## Ni<sub>3</sub>CuO in Pm-3m
r2SCAN results
E<sub>form</sub>: -0.18 eV atom⁻¹

## A15 W, uniaxial strain ε = -2% along [111]
PBEsol results
remark: doubtful: the average over energy may be far from the value at the Fermi level itself, and can even change the other way
DOS near E<sub>F</sub> (about ±0.2 eV): 0.373 states/eV per atom

## RuAl<sub>4</sub>Ni<sub>5</sub> in P3m1
AM05 results
DOS near E<sub>F</sub> (about ±0.2 eV): 1.107 states/eV per atom
DOS spin polarization near E<sub>F</sub>: -40.34 %
largest local spin magnetic moment μ<sub>spin</sub>: 0.618 μB

## FeCoPt in P6<sub>3</sub>/mmc, pressurized to 6 GPa
PBEsol+SOC results
DOS near E<sub>F</sub> (about ±0.2 eV): 0.554 states/eV per atom
largest local spin magnetic moment μ<sub>spin</sub>: 2.731 μB
magnitude of the largest atomic orbital magnetic moment: 0.092 μB

## ordered Zn<sub>0.5</sub>Hg<sub>0.5</sub>S in P2<sub>1</sub>/m
LDA results
G<sub>VRH</sub>: 10.81 GPa
VRH-averaged elastic modulus E: 27.14 GPa
Poisson's ratio (Voigt–Reuss–Hill average): 0.255

## Sn<sub>3</sub>S<sub>3</sub>Se<sub>2</sub>Te in P3m1
rev-vdW-DF2 results
computed bandgap: 0.00 eV

## α-PbO2-type SnO2 in Pbcn
SCAN results
remark: doubtful
hole eff. mass (directional harmonic avg.): 2.263 m_0

## AgSbS<sub>16</sub>F<sub>6</sub> in C2/c, pressurized to 1.5 GPa
LDA results
volume: 18.3 Å^3/atom
observed: AgSbS16F6 (C2/c) at ambient pressure: volume 21.92 Å³/atom (diffraction)

## COS in R3m, (10-10)-plane biaxial strain: -1%
TASK results
remark: doubtful
hole eff. mass (directional harmonic avg.): 5.065 m_0

## BeCdO2 in I-42d
PET-OMat-S (machine-learned potential) results
volume: 10.8 Å^3/atom

## Mg<sub>2</sub>Sc<sub>2</sub>Li in I4/mmm, constrained to the Mg<sub>2</sub>Sc<sub>2</sub>Cu lattice
PBEsol results
DOS near E<sub>F</sub> (about ±0.2 eV): 1.090 states/eV per atom
G<sub>VRH</sub>: 27.69 GPa
VRH-averaged elastic modulus E: 71.08 GPa
second-order elastic constant C<sub>11</sub>: 81.89 GPa
second-order elastic constant C<sub>12</sub>: 35.40 GPa
second-order elastic constant C<sub>13</sub>: 48.78 GPa

## monoclinic CaBaGeS4 in #11
PET-OMat-S (machine-learned potential) results
remark: without LO-TO splitting
highest optical phonon frequency at Γ: 411 1/cm